Simulation summary

Compound & Symmetry & System & Theory & Remark & Maximum site-projected spin moment [μ_B] & measured \\
\hline
Sr2CrO3 & Immm & - & DFT-r2SCAN & doubtful & 3.500 & - \\
rhombohedral CrSiTe3 & R-3, No. 148 & - & DFT (LDA) & - & 2.843 & ordered moment = 2.86 μB (layered rhombohedral, single crystal, for Cr, 2 K, dc magnetization) \\
orthorhombic ordered BaSe0.25Te0.75 & Cmmm, No. 65 & phosphorus on the selenium site (P_Se), 1 in every 4 substituted & DFT-r2SCAN & doubtful & 0.671 & - \\
tetragonal In4RhSc5 (110) & P4/mmm, No. 123 & thickness t = 8.9 Å & DFT (LDA) & - & 0.001 & - \\
tetragonal CoO2Rb5Te & P4/mmm, No. 123 & - & TM & - & 1.751 & - \\
trigonal FeINaO6 (11-20) & P312, No. 149 & thickness t = 10.0 Å & DFT-r2SCAN & - & 3.401 & - \\
monoclinic O7V2Y2 & C2/m, No. 12 & - & DFT-PBEsol & - & 0.774 & - \\
rhombohedral Gd3InO6 & R-3, No. 148 & - & DFT-PBEsol & - & 6.846 & - \\
orthorhombic AlCr & Pnma, No. 62 & - & DFT-PBEsol & doubtful & 0.413 & - \\
rhombohedral Cl6CsRe (11-20) & R-3, No. 148 & thickness t = 4.7 Å & DFT-PBEsol & - & 1.236 & - \\
Ag2PbSnCl6 & R3 & Zn substituting for Ag (site 2 of 2), 25% Zn & TASK & - & 0.360 & - \\
Fe2O7PV & - & (010) surface slab, t_film ≈ 8 Å, surface ∥ parent {11-20}_hex, S replacing the outermost O & DFT-PBEsol & - & 3.349 & - \\
orthorhombic HoIS & Pmmn, No. 59 & - & rVV10 & - & 3.773 & - \\
palmierite-type Ba3Nb2O8 & R-3m, No. 166 & selenium on the niobium site (Se_Nb), 1 in every 4 substituted & SCAN+rVV10 & - & 0.214 & - \\
ferrous pseudobrookite (FeO5Ti2) & - & (001) face, thickness t = 10.0 Å & DFT-PBEsol & - & 3.311 & - \\
Mn2SnF6 & P-31m & - & DFT (LDA) & - & 4.846 & - \\
Mn2CoAl & F-43m & - & SOGGA11 & doubtful & 2.494 & - \\
tetragonal BaO4Ru & I41/a, No. 88 & - & LAK & not the ground state & 1.093 & - \\
CrFrSe2 & - & (11-20) surface slab, slab thickness of about 8 Å, indexed in the ordered cell, Fr atoms nearest the surface replaced with Na & DFT-r2SCAN & - & 3.254 & - \\
hexagonal Ni2U (10-10) & P63/mmc, No. 194 & thickness t = 12.6 Å & DFT-PBEsol & doubtful & 1.422 & - \\
orthorhombic Mg3MnO4 & Cmmm, No. 65 & - & rVV10+U & - & 4.619 & - \\
trigonal Br6CrCs2Li & P-3m1, No. 164 & - & r2SCAN-L & - & 2.908 & - \\
orthorhombic CuGeO3 & Pmma & - & HLE16 & not the ground state & 0.015 & - \\
orthorhombic Ag3AsS4 & Pmn21, No. 31 & rhenium on the arsenic site (Re_As), 1 in every 4 substituted & DFT-PBEsol & doubtful: two programs disagree under PBEsol & 0.722 & - \\